Calculated properties

* Rb2TeCl4Br2 in I4/mmm: DSH calculated band gap 4.32 eV
* ZrTa₂NbN₄ in P-6m2, no. 187, neutral niobium monovacancy, 32-atom supercell, referenced to the pure elements: DFT-HSE06 (remark: doubtful: it includes the strain energy of another functional's geometry) formation energy 2.90 eV
* PtAl₄Ga in P4/mmm, no. 123: DFT-r2SCAN volume 17.6 Å³/atom
* YAu in Cmcm, (100) surface, 5.5 Å film: DFT-HSE06 density of states within about 0.2 eV of the Fermi level 0.405 states/eV per atom
* CaPS₃, nanosheet: N12-SX electron affinity 3.64 eV
* Ti₄Al in C2/c, no. 15, tin atom occupying an aluminum lattice site, sublattice concentration 1/6: r²SCAN+SOC (remark: doubtful: the average over energy may be far from the value at the Fermi level itself, and can even change the other way) density of states within about 0.4 eV of the Fermi level 1.180 states/eV per atom
* hafnium pentatelluride in Cm, no. 8: rVV10 (remark: doubtful: the gap is so narrow that the bands may be crossed or inverted) calculated smallest direct gap 0.456 eV [measured: HfTe5 (Cmcm): band gap = 0.03 eV (single crystal, 185 K, ARPES)]
* lithium cobalt(II) phosphate in C2/c, no. 15, neutral antisite lithium on the phosphorus sublattice, 42-atom supercell, referenced to the pure elements: DFT-r2SCAN (remark: doubtful) formation energy 5.89 eV
* Sc₄Rh₂Ga in R-3m, no. 166: DFT-HSE06 density of states within about 0.4 eV of the Fermi level 0.415 states/eV per atom
* LaPdCuSn2 in P21/m, (100) surface, 9.1 Å film: DFT-HSE06 work function 4.16 eV
* CaRh2Al2 in P4/nmm, (100) surface, 4.3 Å film: TASK work function 2.54 eV
* V₅Se₂S₂ in C2/m, no. 12: r²SCAN+rVV10 density of states within about 0.4 eV of the Fermi level 0.645 states/eV per atom
* Ca2Ru3O8 in C2/m, neutral Cu interstitial, 26-atom cell, from the pure elements: PET-OMat-S (machine-learned potential) formation energy 1.52 eV
* ZrTa₈Nb₂ (0 0 1) in C2/m, no. 12, thickness t = 7.1 Å: DFT-HSE06 density of states within about 0.2 eV of the Fermi level 0.806 states/eV per atom
* Hf₂IrAl₈ in P4/mmm, no. 123, neutral carbon interstitial, calculated in a cell of 33 atoms: DFT (LDA) density of states within about 0.4 eV of the Fermi level 0.374 states/eV per atom
* MoNiB₂ (0 1 0) in P2₁/m, no. 11, thickness t = 6.0 Å: DFT-r2SCAN density of states within about 0.2 eV of the Fermi level 0.451 states/eV per atom
* Fe₂CoPt₃, (010)-oriented slab, ~11 Å thick ({110} of the parent tetragonal lattice), outermost Fe replaced by Ru: DFT-r2SCAN magnetic moment 1.52 μB/atom
* ScZrZn₂ in P4/mmm, no. 123, neutral antisite zinc on the zirconium sublattice, 32-atom supercell, referenced to the pure elements: DFT-PBEsol formation energy 0.65 eV
* RbTaP₂O₈ in C2/m, no. 12: DD-r²SCANH calculated widest gap near the Fermi level 7.170 eV, calculated gap between filled and empty levels 7.170 eV
* HfTi₂Al₄ (1 0 1) in I4/mmm, no. 139, thickness t = 16.6 Å: DFT-PBEsol calculated band gap 0.00 eV
* Sr2PdAg in P21/m, (010) surface, 9.2 Å film: TASK work function 1.99 eV
* lanthanum lutetium oxide (11-20) in P3m1, no. 156, thickness t = 3.7 Å: AM05 surface energy 1.03 J/m2
* Mn₂Fe₃Pd (0 1 0) in C2/m, no. 12, thickness t = 7.0 Å: DFT-HSE06 density of states within about 0.2 eV of the Fermi level 0.226 states/eV per atom, spin polarisation near the Fermi level -11.65 %, largest spin moment on one atom 4.131 μB
* Cu₂HgSiSSe₃ (0 1 0) in Cm, no. 8, thickness t = 12.0 Å: r²SCAN+D3(BJ)+SOC (remark: doubtful: it includes the strain energy of another functional's geometry) surface energy 0.63 J/m2